Simulation summary

rev-vdW-DF2 run on tetragonal CdIn2F4 (I4/mmm) finished: mass density = 5.76 g/cm³, E_hull (compound itself excluded from the hull) = -1 meV/atom
r²SCAN run on tetragonal CuGa3P2Se2 (P-4m2) finished: volume = 21.0 Å³/atom
r²SCAN run on monoclinic SrV3O8 (Cm) (remark: the magnetic order is undecided) finished: magnetization M = 0.08 μB per atom
r²SCAN run on monoclinic Sc3RhC4 (C2/m), (110)-oriented surface finished: work function = 3.54 eV
r²SCAN run on orthorhombic HfCoSi3 (Cmmm), (101)-oriented surface, non-spin-polarized finished: surface formation energy = 1.88 J m⁻²
r²SCAN run on Li2SbF5 (Cm) finished: mass density = 3.48 g/cm³, E_hull (compound itself excluded from the hull) = 24 meV/atom, crystal binding energy relative to isolated atoms = 4.07 eV per atom
HSE06 run on monoclinic HfV3O9 (Cc) (remark: the magnetic order is undecided) finished: magnetization M = 0.08 μB per atom
r2SCAN+rVV10 run on monoclinic phosphoryl dibromide fluoride (P2_1/c), (101)-oriented surface finished: surface formation energy = 0.12 J m⁻²
r²SCAN run on Ba3CaO4 (Amm2) finished: magnetization M = 0.00 μB per atom
G0W0@r2SCAN (with r2SCAN's spin-orbit coupling added) run on double perovskite Ba2ScSbO6 finished: calculated spin-orbit-corrected G0W0 minimum direct gap = 6.07 eV, calculated direct QP gap minus fundamental QP gap (G_0W_0, SOC included) = 0.00 eV
r2SCAN+U run on orthorhombic manganese ferrite (Imma) finished: shear modulus = 71 GPa, Young modulus = 190 GPa
r2SCAN+U run on cubic LiNi2O4 (P4_332) finished: bulk elastic modulus = 147 GPa
r²SCAN run on MgAu2SnS4 (P-42m) finished: calculated band-gap energy = 0.07 eV
r²SCAN run on orthorhombic Mg2RhH4 (Immm), (011)-oriented surface finished: surface formation energy = 0.33 J m⁻²
r²SCAN run on V5Mn4Os (P4/mmm) finished: magnetization M = 0.06 μB per atom
r2SCAN+rVV10 run on L10 PdZn (P4/mmm) finished: heat of formation = -0.60 eV per atom
r²SCAN run on tetragonal Ce2PbH2 (I4/mmm) finished: largest site-resolved magnetic moment = 0.94 μB, magnetic polarization J = 0.00 T, abs(P(EF)) = 0.00 %, energy gain of the FM state over the most stable alternative spin configuration = -8 meV per magnetic atom
r2SCAN+rVV10 run on mullite-type Al5O6(BO3), (001)-oriented surface (remark: may be polar) finished: surface formation energy = 1.50 J m⁻²
HSE06 run on magnesium scandium sulfide thiospinel finished: calculated band-gap energy = 2.63 eV [experiment: band gap = 3.0 eV (powder, 300 K, optical)]
r²SCAN run on fergusonite yttrium niobate (C2/c) finished: bulk elastic modulus = 150 GPa
r²SCAN run on ferroelectric lithium niobate, (11-20)-oriented surface finished: surface formation energy = 1.19 J m⁻²
AFQMC on the volume (against r2SCAN) run on monoclinic CaY2Se2S2 (P2/m) finished: relative change in cell volume on going from DFT to auxiliary-field QMC = -1.8 %
diffusion Monte Carlo on cohesion (with LDA's fixed nodes, against r2SCAN) run on orthorhombic K8Sb2Se (Immm) finished: DMC correction to the cohesive energy = 0.03 eV per atom
r²SCAN run on hexagonal Ti2CAs (P6_3/mmc) finished: volume = 13.3 Å³/atom